Computed values

1. rutile germanium dioxide (space group P42/mnm), +2% biaxial strain in the (100) plane: DFT (r2SCAN) cell length c 2.936 Å, ρ 6.082 g/cm^3, ⟨dNN⟩ 1.903 Å, shortest Ge–neighbor distance in the first coordination shell 1.903 Å, distance from Ge to its farthest first-shell neighbor 1.911 Å, ε⊥ (normal to the (100) plane) -2.070 % [lab value: unstrained GeO2 (P42/mnm): a = 4.407, c = 2.862 Å (powder); unstrained GeO2 (rutile, P42/mnm): density 6.2777 g/cm³ (298 K, X-ray density)]
2. CuMnO2 (space group C2/m), +1.5% uniaxial strain along [010]: DFT (PBE) (remark: doubtful) near-Fermi-level density of states (DOS, window half-width ≈ 0.2 eV) 0.110 states/eV per atom, degree of spin polarisation around EF 73.18 %
3. MoVN2 (space group P-6m2): PET-OMAD-S (machine-learned potential) (remark: without LO-TO splitting) ω_max(Γ) 622 1/cm
4. CoRu7 (space group Im-3m), on the lattice of Fe7Co: DFT (PBE) ⟨dNN⟩ 2.467 Å, average of the 8 shortest interatomic distances from the Ru site 2.467 Å
5. ordered CdS0.25Se0.5Te0.25 (space group Pmm2), +2% uniaxial strain along [010], other dimensions held: hybrid DFT (HSE06) theoretical bandgap energy 1.1 eV
6. ordered Si0.5Ge0.5 (space group Pm): DFT (PBE) arithmetic mean of the Voigt and Reuss shear moduli 55.15 GPa, isotropic Young's modulus in the Voigt–Reuss–Hill (VRH) scheme 132.7 GPa, Poisson's ratio (Voigt–Reuss–Hill average) 0.203, empirically estimated Vickers hardness 8.328 GPa, polycrystalline longitudinal sound velocity 6.225 km/s
7. PbSn2Si (space group R3m), on the lattice of Sn2GeSi: DFT (PBEsol) near-Fermi-level density of states (DOS, window half-width ≈ 0.2 eV) 0.152 states/eV per atom, mean carrier speed at the Fermi energy 4.729 10⁵ m/s
8. rock-salt indium arsenide: PW91 near-Fermi-level density of states (DOS, window half-width ≈ 0.2 eV) 0.621 states/eV per atom, mean carrier speed at the Fermi energy 7.726 10⁵ m/s, arithmetic mean of the Voigt and Reuss shear moduli 26.37 GPa, isotropic Young's modulus in the Voigt–Reuss–Hill (VRH) scheme 69.25 GPa, elastic stiffness constant C11 131.2 GPa, elastic stiffness constant C12 26.97 GPa [lab value: InAs (F-43m): shear modulus 28 GPa, Young's modulus 74 GPa]
9. SnTiPb2O6 (space group I4mm), -1.5% biaxial strain in the (001) plane: DFT (PBEsol) strain-induced change in total energy 4.422 meV atom⁻¹, average in-plane stress (tensile positive) -3.399 GPa
10. ordered InSe0.5S0.5 (space group R3m): optB88-vdW arithmetic mean of the Voigt and Reuss shear moduli 15.85 GPa, isotropic Young's modulus in the Voigt–Reuss–Hill (VRH) scheme 40.38 GPa, elastic stiffness constant C11 65.17 GPa, elastic stiffness constant C12 21.77 GPa, elastic stiffness constant C13 16.01 GPa
11. TaAs (tantalum arsenide) (space group P-62m): PET-MAD-S 1.6 (machine-learned potential) K0 125 GPa
12. Pb2TiAsO6 (space group Fm-3m), at 4 GPa: LAK theoretical bandgap energy 0.0 eV
13. CoNi2Cu3Sn2 (space group Pm), +3% uniaxial strain along [100]: DFT (r2SCAN) atomic volume 13 Å³ per atom
14. AlGa2P3 (space group P3m1), +2% biaxial strain in the (0001) plane: CHGNet 0.3.0 (machine-learned potential) lowest optical phonon frequency at Γ (imaginary shown as negative) 47.95 1/cm
15. InGaAs2 (space group P-4m2), on the lattice of InGaP2: DFT (PBE) lowest optical phonon frequency at Γ (imaginary shown as negative) 43.83 1/cm
16. Hf2ZrBa3O9 (space group P-3m1): DFT (PBEsol) ρ 7.692 g/cm^3, ⟨dNN⟩ 2.253 Å, a-axis length 5.890 Å, cell length c 7.214 Å, average of the 6 shortest interatomic distances from the Hf site 2.079 Å
17. InGaSe2 (space group R3m), +2% biaxial strain in the (0001) plane: PBEsol+D3 atomic volume 26 Å³ per atom
18. wurtzite indium antimonide (space group P63mc): B3LYP (remark: doubtful: the run may have ended in a false, metastable or unconverged electronic or spin state) theoretical bandgap energy 0.5 eV [lab value: InSb (ZnS type, F-43m): band gap 0.17 eV (298 K)]
19. Al2FeLa3O9 (space group P4/mmm), +2% biaxial strain in the (110) plane: SevenNet-0 (machine-learned potential) atomic volume 12 Å³ per atom
20. Rb5PH2 (space group P4/mmm): PBEsol+D3(BJ) theoretical bandgap energy 0.4 eV
21. rutile titanium dioxide, +2.25% biaxial strain in the (001) plane, other dimensions held: GW (G0W0 from PBE) theoretical smallest direct gap 3.041 eV [lab value: unstrained TiO2 (rutile, P42/mnm): smallest direct gap 3.2 eV]
22. NaCl-type lanthanum arsenide: DFT (LDA) (remark: doubtful) near-Fermi-level density of states (DOS, window half-width ≈ 0.2 eV) 0.098 states/eV per atom
23. CuSbTe2 (copper antimony ditelluride) (space group R3m), at 4 GPa: WC (remark: doubtful: it relaxed to a cell whose proportions differ from the given one's by over 8%) near-Fermi-level density of states (DOS, window half-width ≈ 0.2 eV) 0.569 states/eV per atom, mean carrier speed at the Fermi energy 7.269 10⁵ m/s
24. CoFe3B4 (space group Imm2): MACE-MPA-0 (machine-learned potential) lowest optical phonon frequency at Γ (imaginary shown as negative) 183.7 1/cm
25. HgCd5S6 (space group P3m1): DFT (LDA) atomic volume 24 Å³ per atom
26. KSbF6 (space group P42/mcm), at 5 GPa: revTPSS hole conductivity effective mass (directional harmonic mean) 4.828 m_e
27. SiC (silicon carbide) (space group R3m): DFT (PBEsol) near-Fermi-level density of states (DOS, window half-width ≈ 0.2 eV) 0.174 states/eV per atom
28. ordered Hf0.5Zr0.5VW (space group Pmma): DFT (PBEsol) near-Fermi-level density of states (DOS, window half-width ≈ 0.4 eV) 1.030 states/eV per atom
29. WTa3C2 (space group P-3m1), P-3m1 order with 12% unlike pairs: DFT (r2SCAN) near-Fermi-level density of states (DOS, window half-width ≈ 0.4 eV) 0.299 states/eV per atom, energy difference ΔE with respect to the P3m1 ordered configuration 8.851 meV atom⁻¹
30. ordered SrZr0.5Ti0.5O3 (space group P4/mmm), at 2 GPa: PET-MAD-S 1.6 (machine-learned potential) atomic volume 13 Å³ per atom
31. ZrPtS4, sheet: SCAN theoretical smallest direct gap 1.379 eV
32. Cu (copper) (space group Fm-3m): DFT (PBEsol) elastic stiffness constant C44 92.31 GPa, Poisson's ratio (Voigt–Reuss–Hill average) 0.341, polycrystalline longitudinal sound velocity 5.126 km/s, S-wave velocity of the polycrystalline material 2.516 km/s, Debye temperature from elastic constants 374.5 K [lab value: C44 75 GPa (cubic, single crystal, 298 K), Poisson's ratio 0.35 (fcc, 293 K), longitudinal speed of sound 4760 m/s (298 K, annealed), transverse speed of sound 2325 m/s (fcc), Debye temperature 310 K (fcc, X-ray diffraction)]